Computed values

## monoclinic In₃GaTe₃Se [Cm], -1.5% uniaxial strain along [010]
r2SCAN results
volume per atom: 28 Å³ per atom

## orthorhombic Hf₃NbCN₃ [Amm2], -1% biaxial strain in the (001) plane
PET-OMAD-S (machine-learned potential) results
E_strained − E_unstrained: 4.677 meV per atom
average in-plane stress (tensile positive): -6.722 GPa

## BiSbSe2Te [R-3m]
HSE06+D3 results
lattice parameter a: 4.156 Å
lattice parameter c: 59.71 Å
ρ: 6.874 g/cm3
average nearest-neighbor distance: 2.884 Å

## α-Ta, +1% biaxial strain in the (111) plane
EAM (force field) results
volume per atom: 18 Å³ per atom
lab value: unstrained Ta (Im-3m): volume 18.06 Å³/atom (diffraction)

## trigonal PtCu₅Co₄ [P3m1]
PBEsol results
volume per atom: 12 Å³ per atom

## tetragonal Hf₂Cu₂GeSiAs₂ [P4̄m2]
HISS results
electronic DOS in a window of about ±0.2 eV centered on the Fermi energy: 0.108 states/eV per atom

## Ge₂S₃Te, isolated sheet, +0.8% biaxial strain in its plane
SCAN+rVV10 results
calculated energy gap: 0.0 eV

## rhombohedral SrNiBr₆ [R3̄]
SCAN+rVV10 results
calculated energy gap: 0.6 eV

## tetragonal CaFePdSi₂ [I4̄m2]
OFR2 results
calculated energy gap: 0.0 eV

## tetragonal CdIn₈ [I4/mmm], at 2 GPa
r2SCAN results
electronic DOS in a window of about ±0.2 eV centered on the Fermi energy: 0.391 states/eV per atom

## orthorhombic CsRbNiCl₅ [Imm2]
optPBE-vdW results
highest spin moment of any atom: 0.655 Bohr magnetons

## Cu2ZnSiS4 [Pc]
OFR2 results
calculated minimum direct energy gap: 1.709 eV
lab value: Cu2ZnSiS4 (wurtz-stannite, Pmn21): smallest direct gap 3.32 eV (300 K)